First-principles data

We ran vdW-DF-cx on BaO₆SrZr₂ (#38) (remark: doubtful) and found that its lowest zone-center optical phonon frequency (negative if imaginary) is 31.05 cm-1.
When hafnium oxide (#29) ((001) plane strained biaxially by -0.75%) is calculated with PBE, the m_h* (harmonic average over directions) is 1.918 m₀, the E_strain is 1.948 meV atom⁻¹ and the average of the two in-plane principal stresses (tension taken as positive) is -3.442 GPa.
We ran PBEsol on Cu2CdSiO4 (P-3m1) (on the lattice of Cu2ZnSiO4) and found that its electronic DOS in a window of about ±0.2 eV centered on the Fermi energy is 0.364 states/eV per atom and its maximum spin magnetic moment on a single atom is 0.000 μB.
When AsNbPTa (#44) is calculated with LDA (remark: doubtful: the k-mesh, or the interpolation on it, may be too coarse), the electronic DOS in a window of about ±0.2 eV centered on the Fermi energy is 0.144 states/eV per atom.
When GeI₂La₂ (#166) is calculated with MACE-MPA-0+D3(BJ) (machine-learned potential), the elastic stiffness coefficient c44 is 8.94 GPa and the Hill-averaged Poisson ratio is 0.290.
When Al₈Pd₄Th (#139) (lattice fixed to that of ThCu₄Al₈) is calculated with r2SCAN, the calculated energy band gap is 0.00 eV.
We ran LDA on an isolated sheet of MoSeTe (remark: doubtful) and found that its electron affinity is 4.22 eV.
When LaNaO₆Zr₂ (#123) is calculated with HSE06@PBE, the calculated energy band gap is 5.00 eV.
We ran r2SCAN on a sheet of HfS2 (-1.5% biaxial strain in its plane) and found that its lowest zone-center optical phonon frequency (negative if imaginary) is 159.7 cm-1.
When Co₄GeSi₃ (#146) ((101̄0) plane strained biaxially by +1%) is calculated with PBEsol, the c is 7.789 Å, the D_calc is 7.391 g/cm³, the nearest-neighbor distance averaged over all atoms is 2.315 Å, the minimum first-shell distance around Si is 2.292 Å, the distance from Si to its farthest first-shell neighbor is 2.794 Å and the lattice strain perpendicular to the (101̄0) planes is -0.751 %.
When Ca₂CrO₆Ti (#123) is calculated with PBEsol, the D_calc is 4.219 g/cm³, the nearest-neighbor distance averaged over all atoms is 2.037 Å, the cell length a is 5.365 Å, the c is 3.775 Å and the ⟨d_NN⟩ (Cr site, 6-fold coordination) is 1.877 Å.
We ran PBE on O₄TaTi (#119) ([100] axis strained by +2%, remaining dimensions unchanged) and found that its electronic DOS in a window of about ±0.2 eV centered on the Fermi energy is 0.644 states/eV per atom, its near-E_F spin polarization is 87.88 %, its maximum spin magnetic moment on a single atom is 0.669 μB, its E_strain is 3.009 meV atom⁻¹ and its axial stress under uniaxial loading (tensile positive) is 4.925 GPa.
Measurements on unstrained NaNbO3 (Pbcm) find a smallest direct gap of 4.45 eV (295 K, spectroscopic ellipsometry). We ran optB86b-vdW on N-phase sodium niobate (+1.5% uniaxial deformation along [0001]) and found that its calculated minimum vertical band gap is 2.914 eV.
We ran PBEsol on O₄SiSn (#4) and found that its calculated minimum vertical band gap is 2.575 eV.
When CPd₂TaV₃ (#227) is calculated with PBE, the cell length a is 11.60 Å.
We ran HSEsol on KLaTi2O6 (P4/mmm) and found that its calculated minimum vertical band gap is 3.431 eV.